Computed values

* NiCoGeSi (Pm), uniaxial [001] strain of +1%: DFT-PBEsol volume 12.3 Å³ per atom
* Zr2LuYO7 (Imma): DFT-PBEsol volume 12.7 Å³ per atom
* BaSrZrSnO6 (P4/mmm): MACE-MPA-0 (machine-learned potential) volume 14.7 Å³ per atom
* Sn2Au3Ni3 (R-3m), -1.5% equibiaxial strain in (11-20): DFT-PBEsol volume 15.7 Å³ per atom
* ZrAs2 (Pnma): vdW-DF2 volume 21.7 Å³ per atom [experiment: volume 18.87 Å³/atom (diffraction)]
* Al4PSb2As (Pm): DFT-PBEsol volume 25.2 Å³ per atom
* InTaScC (P3m1), P3m1 atomic arrangement with 17% mixed pairs: DFT-PBE volume 17.0 Å³ per atom
* ErCsSe4 (P4/nbm), uniaxial [001] strain of +1.6%: SevenNet-l3i5 (machine-learned potential) (remark: not the ground state) volume 30.5 Å³ per atom
* Ti2PbSrO6 (P4/mmm), +2% equibiaxial strain in (001): DFT (LDA) volume 12.0 Å³ per atom
* AlPtMo6 (P-4m2), uniaxial [100] strain of +3%: SevenNet-0 (machine-learned potential) volume 15.8 Å³ per atom
* Ni4Ir2FeGe (P4/mmm), -1.5% equibiaxial strain in (100): MACE-MPA-0 (machine-learned potential) volume 12.2 Å³ per atom
* bcc Fe (Im-3m): DFT-PBEsol volume 10.8 Å³ per atom [experiment: volume 11.76 Å³/atom (298 K, diffraction)]
* NiPdCoFe (Pmmm): MACE-MPA-0 (machine-learned potential) volume 12.5 Å³ per atom
* SnSi2Ge3 (Imm2), +2.4% biaxial strain in the (001) plane: SevenNet-0 (machine-learned potential) volume 24.6 Å³ per atom
* Co2As (P4/nmm): PET-OMat-S (machine-learned potential) volume 12.3 Å³ per atom [experiment: Co2As (P-62m): volume 12.40 Å³/atom (diffraction)]
* SnS2 (Fd-3m): PET-OMAD-S+D3(BJ) (machine-learned potential) volume 21.7 Å³ per atom
* CO2 (Ima2): DFT-PBEsol volume 9.2 Å³ per atom [experiment: CO2 (Pa-3): volume 14.82 Å³/atom (150 K, diffraction)]
* SnMgO2 (P4mm): PBEsol+D3 volume 16.6 Å³ per atom
* Ni2CoFe3 (Pmmm), pressure: 7.5 GPa: CHGNet 0.3.0 (machine-learned potential) volume 10.4 Å³ per atom
* Cd2SrSb2 (P-3m1): AM05 volume 30.0 Å³ per atom [experiment: volume 30.04 Å³/atom (diffraction)]
* MnNaRb2F6 (I4/mmm): PBE+U volume 16.1 Å³ per atom [experiment: volume 15.15 Å³/atom (diffraction)]
* Y2C2N4O (C2/c): DFT-PBE volume 12.0 Å³ per atom
* IrRu (R-3m): CHGNet 0.3.0 (machine-learned potential) volume 14.2 Å³ per atom
* TaSb2VO10 (Amm2): PET-MAD-S 1.6 (machine-learned potential) volume 15.8 Å³ per atom